Calculated properties

Formula	Symmetry	System	Theory	Remark	Result	experiment
C1b MnPtSn	-	-	LDA	-	density of states within about 0.2 eV of the Fermi energy 0.655 states/eV per atom; mean Fermi speed 4.670 10⁵ m/s; spin polarization P close to the Fermi level -18.18 %; max. atomic spin moment ms 3.508 μB	ordered moment 3.52 μB (cubic half-Heusler, for Mn, 2 K, powder neutron diffraction)
Mn2Mo3Pt2Ni3	P4/mmm, no. 123	on the lattice of Mn2Fe3Pt2Ni3	v2-sregTM	-	density of states within about 0.2 eV of the Fermi energy 0.855 states/eV per atom; spin polarization P close to the Fermi level -9.52 %; max. atomic spin moment ms 3.183 μB	-
La6SnPb2	Amm2, no. 38	-	r²SCAN	-	density of states within about 0.2 eV of the Fermi energy 0.903 states/eV per atom	-
Mo3Au	Pm-3n, no. 223	-	vdW-DF2	-	density of states within about 0.2 eV of the Fermi energy 0.797 states/eV per atom	-
Ti3Pt	Pm-3n	+0.75% shear strain between [110] and [001]	optB88-vdW	-	density of states within about 0.2 eV of the Fermi energy 1.302 states/eV per atom	-
Mn2CoIn	F-43m, no. 216	-	MS-PBEl	doubtful	density of states within about 0.2 eV of the Fermi energy 0.407 states/eV per atom; mean Fermi speed 2.627 10⁵ m/s; spin polarization P close to the Fermi level 49.48 %; max. atomic spin moment ms 3.476 μB	-
Ca4CdSn2	R-3m, no. 166	at 2 GPa	r²SCAN	-	density of states within about 0.2 eV of the Fermi energy 0.184 states/eV per atom	-
L12 VPd3	-	+1% biaxial strain in the (001) plane	AM05	-	density of states within about 0.2 eV of the Fermi energy 1.170 states/eV per atom; spin polarization P close to the Fermi level 88.81 %; max. atomic spin moment ms 1.293 μB; strain energy per atom 2.397 meV/atom; ⟨σ∥⟩ (tension positive) 2.704 GPa	-
SrCuSe2	Cmcm	-2.4% biaxial strain in the (001) plane	HSE	-	density of states within about 0.2 eV of the Fermi energy 0.090 states/eV per atom	-
LiNi5	P-62m	-	MS-PBEl	-	density of states within about 0.2 eV of the Fermi energy 1.218 states/eV per atom; spin polarization P close to the Fermi level -73.97 %; max. atomic spin moment ms 0.670 μB	-
Co4NiPt4Cu	Cm	at 3 GPa	HSE12s	-	density of states within about 0.2 eV of the Fermi energy 0.320 states/eV per atom; spin polarization P close to the Fermi level -21.13 %; max. atomic spin moment ms 2.499 μB	-
Cu7Ag	Fm-3m, no. 225	-	LDA	-	density of states within about 0.2 eV of the Fermi energy 0.304 states/eV per atom	-
MgMnZn2N	P4/mmm, no. 123	-	LDA	not the ground state	density of states within about 0.2 eV of the Fermi energy 0.612 states/eV per atom; spin polarization P close to the Fermi level -34.48 %; max. atomic spin moment ms 2.307 μB	-
PuSe2	P4/nmm, no. 129	-	HSE	-	density of states within about 0.2 eV of the Fermi energy 0.161 states/eV per atom; spin polarization P close to the Fermi level 22.30 %; max. atomic spin moment ms 4.782 μB	-
CuAlOTe	P4/nmm, no. 129	-	HSE	-	density of states within about 0.2 eV of the Fermi energy 0.238 states/eV per atom	-
W2Ru3Ni	Cm, no. 8	-	GGA-PBEsol	-	density of states within about 0.2 eV of the Fermi energy 1.057 states/eV per atom	-